1. HfCoAs in F-43m: DFT-HSE06 calculated Eg (direct) 2.35 eV
2. ordered Ga₀.₂₅Al₀.₇₅As in P-43m, No. 215: DFT-HSE06 calculated Eg (direct) 2.07 eV, density ρ 4.08 g cm⁻³, energy relative to the most stable decomposition products 3 meV per atom [experimental value: Ga0.25Al0.75As (alloy, F-43m): smallest direct gap = 2.42 eV (300 K, Schottky barrier photoresponse)]
3. α-Ga₂O₃: DFT-HSE06 calculated Eg (direct) 4.89 eV, density ρ 6.47 g cm⁻³, energy relative to the most stable decomposition products 29 meV per atom [experimental value: smallest direct gap = 5.32 eV (corundum), density = 6.44 g/cm³ (α, X-ray density)]
4. Li₂O in I4₁/amd, No. 141: DFT-HSE06 calculated Eg (direct) 4.26 eV
5. tetradymite-type Bi₂TeSe₂: DFT-HSE06 calculated Eg (direct) 1.40 eV [experimental value: Bi2TeSe2 (alloy, R-3m): band gap = 0.25 eV (ARPES at 10-80 K)]
6. PbHf(BO₃)₂ in R-3, No. 148: DFT-HSE06 calculated Eg (direct) 5.77 eV, calculated electronic band gap Eg with SOC included 4.98 eV
7. Be₄Si₁₁H₂₁ in P-1, No. 2: DFT-HSE06 calculated Eg (direct) 3.43 eV
8. Fr₂CsH₃ in P-3m1, No. 164: DFT-HSE06 calculated Eg (direct) 2.94 eV
9. Al10Si2O19 in Pm: DFT-HSE06 calculated Eg (direct) 5.80 eV
10. Y2NbN3 in P63/mmc: DFT-HSE06 calculated Eg (direct) 1.34 eV
11. ordered Ge₀.₉Si₀.₁ in I-4, No. 82: DFT-HSE06 calculated Eg (direct) 1.10 eV
12. rosiaite-type CaSb₂O₆: DFT-HSE06 calculated Eg (direct) 5.05 eV, calculated electronic band gap Eg with SOC included 4.75 eV [experimental value: band gap = 3.6 eV (layered structure)]
13. ordered Mg₀.₈Cd₀.₂S in P3m1, No. 156: DFT-HSE06 calculated Eg (direct) 3.22 eV
14. ZnGa2GeAs4 in I-42m: DFT-HSE06 calculated Eg (direct) 1.17 eV, calculated electronic band gap Eg with SOC included 1.07 eV
15. Na₂W₂O₇ in Cmc2₁, No. 36: DFT-r2SCAN calculated Eg (direct) 2.87 eV
16. AgBi2InS5 in C2/m: DFT-HSE06 calculated Eg (direct) 1.44 eV